First-principles data

indium oxide (Pnma, #62) / HSE06 / high-frequency relative permittivity 4.96 / refractive index n 2.23 / Δn 0.030 / reflectance in the transparent region below the gap 0.145 / electronic polarizability 8.05 Å³ per formula unit [lab value: In2O3 (Ia-3): electronic permittivity 4.08 (single crystal), refractive index 1.9985 (minimum-deviation prism)]
TlPdLa (P-62m, #189) / PBEsol with spin–orbit coupling / T_c assuming an effective Coulomb repulsion μ* of 0.10 1.7 K / T_c assuming an effective Coulomb repulsion μ* of 0.16 0.62 K
SnZrO3 (R-3, #148) / r2SCAN+rVV10 / mass-specific isochoric heat capacity at 298 K 0.389 J/(g K)
Ba2RhOF6 (Cc) / r2SCAN / square root of the a-axis mean-square displacement of Ba at 298 K 0.095 Å / √⟨u_b²⟩ of Ba at 298 K 0.097 Å / rms displacement of Ba along c at 298 K 0.087 Å / square root of the a-axis mean-square displacement of Rh at 298 K 0.081 Å / √⟨u_b²⟩ of Rh at 298 K 0.084 Å / rms displacement of Rh along c at 298 K 0.066 Å